Formula & Space group & System & Functional & Remark & Result & measured \\
\hline
Zr2Ni2GeSi & P4mm & on the lattice of Nb2Ni2GeSi & WC & - & density of electronic states g(E) within roughly 0.2 eV on either side of the Fermi level 0.583 states/eV per atom & - \\
SrCu & R-3m & - & HSE06 & - & density of electronic states g(E) within roughly 0.2 eV on either side of the Fermi level 0.466 states/eV per atom; average Fermi velocity 6.090 10⁵ m/s & - \\
hexagonal AlHf$_4$SiC$_2$ & #187 & constrained to the Ti$_4$AlSiC$_2$ lattice & vdW-DF3-opt1 & - & density of electronic states g(E) within roughly 0.2 eV on either side of the Fermi level 0.329 states/eV per atom & - \\
hexagonal W$_2$N (ditungsten nitride) & #194 & +1.5% (10-10) biaxial strain & GGA-PBEsol & - & density of electronic states g(E) within roughly 0.2 eV on either side of the Fermi level 0.590 states/eV per atom; energy relative to the unstrained structure 10.00 meV/atom; average in-plane normal stress (+ tensile, − compressive) 8.687 GPa & - \\
Heusler AlCo$_2$Nb & #225 & +0.8% (001) biaxial strain & rSCAN & - & density of electronic states g(E) within roughly 0.2 eV on either side of the Fermi level 0.214 states/eV per atom; average Fermi velocity 4.446 10⁵ m/s; spin polarization near the Fermi level 99.98 %; highest spin moment of any atom 1.175 μ_B & unstrained AlCo2Nb (Fm-3m): ordered moment 0.67 μB (for Co) \\
Au3Li & Pm-3m & - & LDA & - & density of electronic states g(E) within roughly 0.2 eV on either side of the Fermi level 0.326 states/eV per atom; average Fermi velocity 7.365 10⁵ m/s & - \\
Ti3CuAl2 & P3m1 & - & GGA-PBEsol & - & density of electronic states g(E) within roughly 0.2 eV on either side of the Fermi level 0.980 states/eV per atom; G$_{Hill}$ 25.49 GPa; Young's modulus (Voigt–Reuss–Hill average) 71.03 GPa; C$_{11}$ 125.8 GPa; C$_{12}$ 106.9 GPa; C$_{13}$ 81.64 GPa & - \\
rhombohedral perovskite CuLaO$_3$ & - & - & TM & - & density of electronic states g(E) within roughly 0.2 eV on either side of the Fermi level 0.272 states/eV per atom & - \\
YCuSn & P63mc & - & r2SCAN-L & - & density of electronic states g(E) within roughly 0.2 eV on either side of the Fermi level 0.147 states/eV per atom & - \\
monoclinic TiCr$_5$ intermetallic & #12 & constrained to the TiV$_5$ lattice & r²SCAN & - & density of electronic states g(E) within roughly 0.2 eV on either side of the Fermi level 0.773 states/eV per atom & - \\
MgYCu4 & F-43m & on the lattice of MgYCo4 & rVV10 & - & density of electronic states g(E) within roughly 0.2 eV on either side of the Fermi level 0.452 states/eV per atom & - \\
trigonal Zr$_4$Ge$_2$CN & #164 & - & optB88-vdW & - & density of electronic states g(E) within roughly 0.2 eV on either side of the Fermi level 0.396 states/eV per atom & - \\
Ga4PSb3 & Cmmm & - & SCAN & - & density of electronic states g(E) within roughly 0.2 eV on either side of the Fermi level 0.491 states/eV per atom & - \\
hexagonal Li$_5$Pt intermetallic & #189 & - & HISS+SOC & - & density of electronic states g(E) within roughly 0.2 eV on either side of the Fermi level 0.235 states/eV per atom & - \\
tetragonal Ti$_2$NbIn intermetallic & #123 & - & WC & - & density of electronic states g(E) within roughly 0.2 eV on either side of the Fermi level 0.995 states/eV per atom; average Fermi velocity 3.225 10⁵ m/s & - \\
tetragonal CuRhPt$_2$Al$_4$ intermetallic & #99 & - & r²SCAN & - & density of electronic states g(E) within roughly 0.2 eV on either side of the Fermi level 0.334 states/eV per atom & - \\
tetragonal Mo$_2$Al intermetallic & #140 & - & r²SCAN & - & density of electronic states g(E) within roughly 0.2 eV on either side of the Fermi level 0.692 states/eV per atom; unscreened plasma energy averaged over polarisation directions 3.866 eV; ab-plane unscreened plasma frequency 3.114 eV; c-axis Drude plasma frequency 5.044 eV; ⟨ρλ⟩ (orientational average) 12.49 10⁻¹⁶ Ω m²; product of resistivity and electron mean free path in the ab plane 17.92 10⁻¹⁶ Ω m² & - \\
hexagonal Ba$_2$Ag$_2$SnAs (barium silver tin arsenide) & #187 & - & HSE06 & - & density of electronic states g(E) within roughly 0.2 eV on either side of the Fermi level 0.382 states/eV per atom & - \\
TiPt2S2Se4 & P3m1 & -1% biaxial strain in the (0001) plane & LDA & - & density of electronic states g(E) within roughly 0.2 eV on either side of the Fermi level 0.277 states/eV per atom; energy relative to the unstrained structure 2.043 meV/atom; average in-plane normal stress (+ tensile, − compressive) -1.773 GPa & - \\
PdNiSi4 & R-3m & - & OFR2 & - & density of electronic states g(E) within roughly 0.2 eV on either side of the Fermi level 0.332 states/eV per atom & - \\
orthorhombic Sr$_3$Fe$_2$O$_5$ (strontium iron oxide) & #71 & - & r2SCAN+rVV10 & - & density of electronic states g(E) within roughly 0.2 eV on either side of the Fermi level 0.212 states/eV per atom; spin polarization near the Fermi level -52.03 %; highest spin moment of any atom 3.330 μ_B & ordered moment 2.76 μB (for Fe, at 1.4 K, by neutron diffraction, on a powder) \\
tetragonal LaYCu$_2$ intermetallic & #123 & - & HSE06 & - & density of electronic states g(E) within roughly 0.2 eV on either side of the Fermi level 0.602 states/eV per atom & - \\
1T-platinum(IV) selenide & - & +1% [11-20] uniaxial strain & HSE12s+SOC & - & density of electronic states g(E) within roughly 0.2 eV on either side of the Fermi level 0.090 states/eV per atom & - \\
tetragonal PbBe$_2$SiP$_4$ & #82 & - & GGA-PBEsol & - & density of electronic states g(E) within roughly 0.2 eV on either side of the Fermi level 0.027 states/eV per atom; G$_{Hill}$ 52.46 GPa; Young's modulus (Voigt–Reuss–Hill average) 129.7 GPa; C$_{11}$ 134.2 GPa; C$_{12}$ 56.85 GPa; C$_{13}$ 56.17 GPa & - \\
orthorhombic Sc$_3$Sb$_2$Se & #71 & -2.4% [100] uniaxial strain & WC & - & density of electronic states g(E) within roughly 0.2 eV on either side of the Fermi level 0.386 states/eV per atom & - \\
trigonal Ni$_3$Co$_2$Cu intermetallic & #164 & constrained to the Ti$_3$Co$_2$Cu lattice & LDA & - & density of electronic states g(E) within roughly 0.2 eV on either side of the Fermi level 2.358 states/eV per atom; spin polarization near the Fermi level -84.30 %; highest spin moment of any atom 1.881 μ_B & - \\
hexagonal TiCoGe (titanium cobalt germanide) & #189 & +3.6% (0001) biaxial strain, out-of-plane dimension fixed & GGA-PBEsol & doubtful: the average over energy may be far from the value at the Fermi level itself, and can even change the other way & density of electronic states g(E) within roughly 0.2 eV on either side of the Fermi level 0.844 states/eV per atom & - \\
tetragonal ordered SrMg$_{0.5}$Zn$_{0.5}$ & #123 & - & GGA-PBEsol & - & density of electronic states g(E) within roughly 0.2 eV on either side of the Fermi level 0.751 states/eV per atom; average Fermi velocity 4.300 10⁵ m/s; G$_{Hill}$ 14.56 GPa; Young's modulus (Voigt–Reuss–Hill average) 36.31 GPa; C$_{11}$ 39.01 GPa; C$_{12}$ 15.35 GPa & - \\
orthorhombic HfB (hafnium monoboride) & #62 & constrained to the TiB lattice & LAK & - & density of electronic states g(E) within roughly 0.2 eV on either side of the Fermi level 0.414 states/eV per atom & - \\
MoSi2-type PdZr$_2$ & #139 & shear strain of +1.5% between the [110] and [001] directions & OFR2 & - & density of electronic states g(E) within roughly 0.2 eV on either side of the Fermi level 0.666 states/eV per atom; average Fermi velocity 4.322 10⁵ m/s; energy relative to the unstrained structure 0.896 meV/atom; shear stress 0.975 GPa & - \\
orthorhombic NbPS & #71 & - & r2SCAN+D3(BJ)+SOC & - & density of electronic states g(E) within roughly 0.2 eV on either side of the Fermi level 0.515 states/eV per atom & - \\
orthorhombic Ta$_2$NbSi (tantalum niobium silicide) & #40 & - & r²SCAN & - & density of electronic states g(E) within roughly 0.2 eV on either side of the Fermi level 1.032 states/eV per atom & - \\